First-principles data

r²SCAN run on ordered Al0.75Ga0.25P [P-43m] finished: ρ_calc = 2.788 g/cm3, mean NN distance = 2.368 Å, length of lattice vector a = 5.469 Å, average distance from Al to its 4 nearest neighbors = 2.367 Å, average distance from Ga to its 4 nearest neighbors = 2.371 Å
PBE0@PBE run on AgCl, (001) thin film, with a thickness of about 11 Å finished: E_vac − E_VBM = 6.97 eV
AM05 run on B20 NiSi(001) surface [P2_13], 11.3 Å thick film finished: calculated band-gap energy = 0.00 eV [lab value: bulk NiSi (Pnma): band gap = 0 eV (a metal, no gap)]
AM05 run on ordered InAlSe1.5Te1.5, 2D form (remark: doubtful) finished: E_vac − E_VBM = 5.24 eV